tetragonal Ca₂SeF₂ (I4/mmm) by DD-PBE0 -> theoretical minimum direct energy gap 4.833 eV
cubic MgTiAuLi (F-43m) by r²SCAN+SOC -> formation enthalpy -0.37 eV atom⁻¹
tetragonal NiCuAl₂ (P4/mmm) by HSE06 (remark: without LO-TO splitting) -> ω_max(Γ) 343 cm-1
tetragonal Sc₃Cu₂Al (P4/mmm), on the lattice of Ti3Cu2Al by vdW-DF-cx -> DOS within ~0.2 eV of EF 0.916 states/eV per atom
cubic Ca₃GeO₅ (P-43m), on the lattice of Sr3GeO5 by BLYP -> min. optical phonon freq. at Γ (imag. as negative) -117.1 cm-1, average high-frequency dielectric constant 3.496, directionally averaged long-wavelength refractive index 1.870, linear birefringence (e-ray index minus o-ray index) 0.000
tetragonal PbCoCu₂O₄ (P4/mmm) by PBEsol -> bulk modulus 92 GPa
MoSi2-type Ti2Pd (I4/mmm) by GAM -> formation enthalpy -0.33 eV atom⁻¹
cubic BaSrZnMoO₆ (F-43m) by HSE06 -> mean atomic volume 12.9 A^3/atom
monoclinic In₅Ga₃N₈ (Cm) by PET-OMAD-S (machine-learned potential) -> maximum phonon frequency at Γ (simulation cell) 636.5 cm-1
GaSiCN (P3m1), on the lattice of AlSiCN by rMGGAC -> theoretical minimum direct energy gap 4.010 eV
trigonal InGa₅P₃Sb₃ (P3m1), on the lattice of InAl5P3Sb3 by MACE-MPA-0 (machine-learned potential) (remark: without LO-TO splitting) -> ω_max(Γ) 341 cm-1
orthorhombic TiRu₂PtAl₂ (Cmmm) by HSE06 -> formation enthalpy -1.11 eV atom⁻¹
tetragonal In₂AlP₂As (I-4m2), +1.6% biaxial strain in the (001) plane by WC -> theoretical Eg 0.73 eV
tetragonal Mg₂Zn₃O₅ (I-4m2), at 3 GPa by HSE06 -> theoretical Eg 3.18 eV [experiment: Zn0.6Mg0.4O (alloy, wurtzite, P63mc): optical gap 4.35 eV (film, 298 K, direct-gap plot, excitonic edge, barrier layer, optical transmittance)]
monoclinic Hf₄Si₃Ge (Pm), on the lattice of Pt4Si3Ge by PBEsol -> min. optical phonon freq. at Γ (imag. as negative) 72.47 cm-1
rhombohedral HfNbGe₂ (R-3m) by WC -> DOS within ~0.2 eV of EF 0.572 states/eV per atom, average Fermi velocity 4.006 10⁵ m/s
tetragonal AlCdPt₂In₂ (P-4m2) by r²SCAN+SOC -> theoretical Eg 0.00 eV
monoclinic LiCuP₂ (C2/m) by r²SCAN-L -> theoretical Eg 0.20 eV
zinc-blende SiGe (F-43m), +1% biaxial strain in the (110) plane by SevenNet-0 (machine-learned potential) -> energy relative to the unstrained structure 1.691 meV atom⁻¹, average in-plane stress (tensile positive) 1.228 GPa
monoclinic magnesium antimonate (C2/m) by PBEsol (remark: doubtful) -> mh* (harmonic average over directions) 3.816 m_0
rhombohedral PdNiF₆ (R-3) by PBE0 -> net spin moment 0.25 μB per atom [experiment: saturation moment per atom 0.177 μB (LiSbF6 type, 4.2 K, magnetization vs 1/H)]
tetragonal TiIrCu (I4mm), on the lattice of TiNiCu by HSE06 -> DOS within ~0.2 eV of EF 0.110 states/eV per atom
monoclinic Y₂Fe₂CSi₂ (C2/m), at 1.5 GPa by PBEsol -> DOS within ~0.2 eV of EF 0.464 states/eV per atom
ScTe (P63/mmc), +0.8% biaxial strain in the (0001) plane by HSE06 -> DOS within ~0.2 eV of EF 0.426 states/eV per atom, energy relative to the unstrained structure 0.789 meV atom⁻¹, average in-plane stress (tensile positive) 0.643 GPa
hexagonal Ti₄CuC₂Sb (P-6m2) by vdW-DF2 -> mean atomic volume 15.0 A^3/atom
Nb3CoAl3Ga2 (P-62m) by HSE12 (remark: doubtful: the cell isn't fully relaxed) -> mean atomic volume 15.4 A^3/atom
trigonal LaLi₂InO₄ (P-3m1) by r²SCAN -> formation enthalpy -2.28 eV atom⁻¹
trigonal ZrSn₂S₃Se₃ (P3m1), +1% biaxial strain in the (0001) plane by r²SCAN+D3(BJ)-ATM -> energy relative to the unstrained structure 2.250 meV atom⁻¹, average in-plane stress (tensile positive) 1.429 GPa
Cu2InAlSe4 (I-4) by HSE06 -> theoretical minimum direct energy gap 1.503 eV
hexagonal CdAgBi (P6₃mc) by r²SCAN -> DOS within ~0.2 eV of EF 0.356 states/eV per atom, G_VRH 5.66 GPa, VRH-averaged elastic modulus E 16.45 GPa, C11 69.09 GPa, C12 66.19 GPa, C13 43.87 GPa
elpasolite cesium silver bismuth bromide, at 1 GPa by TASK -> theoretical minimum direct energy gap 3.242 eV [experiment: Cs2AgBiBr6 (Fm-3m): smallest direct gap 2.5 eV (film, optical absorption)]
trigonal LiInAs (P-3m1), on the lattice of LiInP by r²SCAN -> theoretical Eg 0.52 eV